Computed values

PBEsol run on CuNiAl2 (P4/mmm, tetragonal) (remark: doubtful: it includes the strain energy of another functional's geometry) finished: energy of mixing from NiAl and CuAl in the Pm-3m structure = -34.83 meV/atom
PBEsol+U run on CaGe, (001) film, about 8 Å thick, with Gd for the outermost Ca (remark: doubtful) finished: density of states within about 0.2 eV of the Fermi level = 0.471 states/eV per atom, spin polarisation near the Fermi level = 52.47 %
PBE run on MgCdZn2O4 (Pm, monoclinic) finished: formation energy = -1.59 eV per atom
PBE run on Mg2LiNi3In2 (P-4m2, tetragonal) finished: density of states within about 0.4 eV of the Fermi level = 0.520 states/eV per atom, energy of mixing from MgNi2In and MgLi2In in the Fm-3m structure = -9.611 meV/atom
PET-OMat-S (machine-learned potential) run on Ge3Si3N8 (C2), Ga substituting for Si (site 2 of 2), 1 in 6 finished: substitution energy = 2.44 eV
PET-OMat-S (machine-learned potential) run on PdNiGeSi (Pmm2, orthorhombic) finished: elastic constant C44 = 67.78 GPa, Poisson's ratio (Hill average) = 0.339, longitudinal speed of sound in a polycrystal = 5.078 km/s, transverse speed of sound in a polycrystal = 2.508 km/s, elastic Debye temperature = 348.9 K
PBEsol run on TaNbP2 (100) surface (Imm2, orthorhombic), d_slab = 6.7 Å (remark: doubtful: it includes the strain energy of another functional's geometry) finished: surface energy = 2.98 J/m²
r2SCAN run on SnPb3S2Se2, free-standing 2D crystal (remark: doubtful: it includes the strain energy of another functional's geometry) finished: energy of mixing from Sn2SSe and Pb2SSe as such sheets = -0.111 meV/atom
PET-MAD-S 1.6+D3(BJ) (machine-learned potential) run on WMoS4 (P-6m2), V substituting for W, 1 in 4 finished: substitution energy = -0.40 eV
HSE06 run on K2CaC2O6 (R-3m), Na substituting for K, 1 in 8 finished: calculated widest gap near the Fermi level = 5.954 eV, calculated gap between filled and empty levels = 5.954 eV
rev-vdW-DF2 run on B2CTe (R3m, rhombohedral) finished: density of states within about 0.4 eV of the Fermi level = 0.207 states/eV per atom
PBE run on W2MoSi6 (C2/m) finished: lattice constant a = 12.05 Å, lattice constant b = 4.563 Å, lattice constant c = 4.547 Å, density = 8.548 g/cm³, mean distance to the nearest neighbour = 2.606 Å, β of the conventional cell = 100.7 °
mBJ run on CaF2 (Fm-3m), S substituting for F, 1 in 16 finished: net spin moment of the cell = 1 μB, largest spin moment on one atom = 0.700 μB
PBE+D4 run on InGaTe2 (P-6m2, hexagonal), neutral Ga antisite on the Te site (next to 3 In), 32 atoms per supercell (remark: doubtful) finished: net spin moment of the cell = 0.335 μB, largest spin moment on one atom = 0.028 μB
HSE06@PBE run on LaNbO4 (001) surface (I41/a, tetragonal), d_slab = 11.5 Å finished: calculated smallest direct gap = 6.017 eV; vs expt.: bulk LaNbO4 (monoclinic fergusonite, C2/c): band gap = 4.35 eV (powder, UV-vis diffuse reflectance)
r2SCAN run on Nb2AsP (Cc), neutral P vacancy (site 1 of 2), 32-atom cell finished: calculated gap between filled and empty levels = 0.000 eV
PBEsol run on TiSnSe4 (110) surface (Imma, orthorhombic), d_slab = 7.8 Å finished: calculated band gap = 0.24 eV
PBEsol run on MnFe2Ni5 (Cmmm, orthorhombic) finished: bulk modulus = 196 GPa
SevenNet-0 (machine-learned potential) run on IrPd2NiGe2 (P-4m2, tetragonal) (remark: without LO-TO splitting) finished: highest zone-center phonon = 232 cm⁻¹
PBEsol run on W2MoGeSi5 (010) surface (Cm, monoclinic), d_slab = 9.1 Å finished: work function = 4.41 eV
LDA run on CdZn3S2O2 (Amm2, orthorhombic) finished: highest zone-centre vibration of the computed cell = 536.5 cm⁻¹
r2SCAN run on YScInN3 (P3m1, trigonal) finished: shear modulus (Hill average) = 109.5 GPa, Young's modulus (Hill average) = 274.8 GPa, elastic constant C11 = 360.2 GPa, elastic constant C12 = 111.8 GPa, elastic constant C13 = 93.41 GPa
PBEsol run on Cd10SeSTe8 (Pm, monoclinic) finished: calculated band gap = 0.31 eV
PBE run on WMoSO3 (Amm2, orthorhombic) finished: density of states within about 0.4 eV of the Fermi level = 0.436 states/eV per atom
rev-vdW-DF2 run on ZrSeTe (P3m1), neutral Zr vacancy, 27-atom cell finished: density of states within about 0.4 eV of the Fermi level = 0.380 states/eV per atom
PBE run on Li2CuS2 (P-4m2, tetragonal), -1.5% biaxial strain in the (001) plane, indexed on the ordered cell finished: density of states within about 0.4 eV of the Fermi level = 0.496 states/eV per atom
revPBE run on L11 NiCu (10-10) surface, d_slab = 6.4 Å (remark: doubtful: it includes the strain energy of another functional's geometry) finished: surface energy = 1.76 J/m²
PBE run on ZrO2, (100)-oriented slab, t ≈ 9 Å, outermost Zr atoms replaced with Hf finished: ionization energy = 5.24 eV
r2SCAN run on LaPtGa (P-62m, hexagonal) finished: formation energy = -1.12 eV per atom
LDA run on 2H-CuInO2 (11-20) surface, d_slab = 4.9 Å finished: ionization energy = 4.91 eV
PBEsol run on Cd2HgS2Te (P3m1, trigonal) finished: elastic constant C44 = 12.60 GPa, Poisson's ratio (Hill average) = 0.372, longitudinal speed of sound in a polycrystal = 3.424 km/s, transverse speed of sound in a polycrystal = 1.545 km/s, elastic Debye temperature = 171.4 K
PBEsol run on wurtzite AlN (P63mc), neutral O interstitial, 48-atom cell, from the pure elements finished: formation energy = 1.24 eV